First-principles data

revTPSS run on trigonal Lu3PBi2 [P-3m1] finished: calculated E_gap = 0.00 eV
PET-OMAD-S+D3(BJ) (machine-learned potential) run on monoclinic C3H9ISn [P2_1/m] finished: formation enthalpy = -0.19 eV/atom
LDA run on tetragonal Au2Sn3Pb [P4_2/mcm] (remark: doubtful: it includes the strain energy of another functional's geometry) finished: formation enthalpy = -0.11 eV/atom
PBEsol run on tetragonal Ti2PdSb3 [P-4m2] finished: stiffness matrix element C33 = 168.7 GPa, stiffness matrix element C44 = 27.83 GPa, Poisson's ratio (Voigt–Reuss–Hill average) = 0.355, longitudinal sound velocity v_l (polycrystalline) = 4.509 km s⁻¹, S-wave velocity of the polycrystalline material = 2.137 km s⁻¹, Debye temperature Θ_D from the average sound velocity = 265.0 K
r2SCAN run on rhombohedral Ti2HfVN4 [R3m], +3% biaxial strain in the (0001) plane finished: a = 3.137 Å, lattice constant c = 28.80 Å, D_calc = 7.738 g/cc, average nearest-neighbour interatomic distance = 2.160 Å, shortest V–X distance (X in the first shell) = 2.128 Å, distance from vanadium to the furthest atom in its first coordination sphere = 2.168 Å
RPA@r²SCAN run on cubic Nb3Ru [Pm-3n] finished: formation enthalpy = -0.21 eV/atom
TASK run on BeZnTe2 [P-4m2], +0.75% biaxial strain in the (001) plane finished: calculated minimum direct band gap = 3.176 eV
AFQMC run on orthorhombic CH3Br [Cmc2_1] finished: cohesive energy of the solid = 3.408 eV/atom
r²SCAN+D3(BJ) run on monoclinic Ti3S3SeTe2 [Cm] finished: D_calc = 4.625 g/cc, average nearest-neighbour interatomic distance = 2.514 Å, a = 6.013 Å, lattice parameter b = 10.40 Å, lattice constant c = 6.789 Å, angle β between the conventional lattice vectors a and c = 104.0 deg
PBEsol run on cubic NbRu2Al [Pm-3m] finished: atomic volume = 14.4 Å³/atom; vs expt.: NbRu2Al (Fm-3m): volume = 14.43 Å³/atom (diffraction)
LDA run on monoclinic MoCo2PtSi5 [Cm], on the lattice of MoCo2NiSi5 finished: density of states within about 0.2 eV of the Fermi energy = 0.082 states/eV per atom
PBEsol+DMFT run on FeSnAl [I4mm] finished: maximum long-time d-shell magnetic moment in the paramagnetic phase = 0.869 μB, highest instantaneous on-site magnetic moment of the d electrons = 1.827 μB, quasiparticle mass renormalisation = 2.836
AM05 run on La5SeP4 [R-3m] finished: density of states within about 0.2 eV of the Fermi energy = 0.255 states/eV per atom
SevenNet-l3i5 (machine-learned potential) run on orthorhombic CaMg2Pt [Cmcm] (remark: without LO-TO splitting) finished: ω_max(Γ) = 237 1/cm
r2SCAN run on tetragonal Ga3SbAs2 [I-4m2] finished: D_calc = 5.378 g/cc, average nearest-neighbour interatomic distance = 2.504 Å, a = 4.126 Å, lattice constant c = 17.44 Å, average distance from the Sb site to its 4 nearest neighbors = 2.607 Å
PBEsol run on orthorhombic La2NiP [Pnma] finished: density of states within about 0.4 eV of the Fermi energy = 0.756 states/eV per atom, Voigt–Reuss–Hill shear modulus = 32.40 GPa, E_VRH = 84.49 GPa, Poisson's ratio (Voigt–Reuss–Hill average) = 0.304, longitudinal sound velocity v_l (polycrystalline) = 4.114 km s⁻¹, S-wave velocity of the polycrystalline material = 2.185 km s⁻¹
LDA run on tetragonal carbon disulphide [P4_2/mnm], at 1.5 GPa (remark: without LO-TO splitting) finished: ω_max(Γ) = 1524 1/cm; vs expt.: CS2 (Cmce) at ambient pressure: highest zone-centre phonon = 1530 cm⁻¹ (ATR infrared)
LDA run on Ga6SbN2As5 [Cm] finished: calculated E_gap = 0.00 eV
WC run on hexagonal MgZrSe2 [P6_3/mmc] (remark: doubtful: the gap is so narrow that the bands may be inverted) finished: hole effective mass (harmonic mean over directions) = 0.379 m_e
PBEsol run on Pt4Cu2InGa [P4/mmm], on the lattice of Pt4Ag2InGa finished: density of states within about 0.4 eV of the Fermi energy = 0.340 states/eV per atom
PET-MAD-S 1.6 (machine-learned potential) run on TaTi2Mo13 [P4/mmm] finished: stiffness matrix element C44 = 72.74 GPa, Poisson's ratio (Voigt–Reuss–Hill average) = 0.291, longitudinal sound velocity v_l (polycrystalline) = 5.372 km s⁻¹, S-wave velocity of the polycrystalline material = 2.917 km s⁻¹, Debye temperature Θ_D from the average sound velocity = 386.1 K
PBEsol run on rhombohedral KLaSSe [R3m] finished: Debye temperature Θ_D from the average sound velocity = 250.2 K
r2SCAN run on tetragonal TaPt6Pb [P4/mmm] finished: D_calc = 19.61 g/cc, average nearest-neighbour interatomic distance = 2.773 Å, a = 4.020 Å, lattice constant c = 8.166 Å, average distance from the Pb site to its 12 nearest neighbors = 2.937 Å
DD-r²SCANH run on orthorhombic CZSiS [Pmn2_1] finished: onset energy of strong light absorption (abs. coeff. 10/μm) = 4.060 eV, reflectance at 589 nm = 19.52 %, refractive index at a wavelength of 589 nm = 2.583, extinction coefficient at 589 nm = 0.000, refractive index at a wavelength of 193 nm = 2.757, extinction coefficient at 193 nm = 1.183
vdW-DF2 run on PdAg3Au3In5 [P3m1] finished: calculated E_gap = 0.00 eV
MACE-MPA-0 (machine-learned potential) run on tetragonal CoNi3Cu3 [I4mm] finished: stiffness matrix element C44 = 108.1 GPa, Poisson's ratio (Voigt–Reuss–Hill average) = 0.314, longitudinal sound velocity v_l (polycrystalline) = 5.458 km s⁻¹, S-wave velocity of the polycrystalline material = 2.842 km s⁻¹, Debye temperature Θ_D from the average sound velocity = 420.8 K
LDA run on Ti3HfNb2GeSi2 [Amm2] (remark: doubtful: it includes the strain energy of another functional's geometry) finished: formation enthalpy = -0.72 eV/atom
LDA run on rhombohedral carbon dioxide [R-3m], at 1.5 GPa finished: calculated E_gap = 6.44 eV
r2SCAN run on rhombohedral indium gallium zinc oxide [R3m] finished: atomic volume = 11.6 Å³/atom
PET-OMat-S (machine-learned potential) run on orthorhombic Zr3TiSe8 [Cmmm], +3% uniaxial strain along [010] finished: atomic volume = 26.6 Å³/atom
HSE06 run on hexagonal Mg3Y3RhAgAu [P-6] finished: calculated E_gap = 0.00 eV
r2SCAN run on Gd2Pt5Si2 [P4/mmm] finished: atomic volume = 17.4 Å³/atom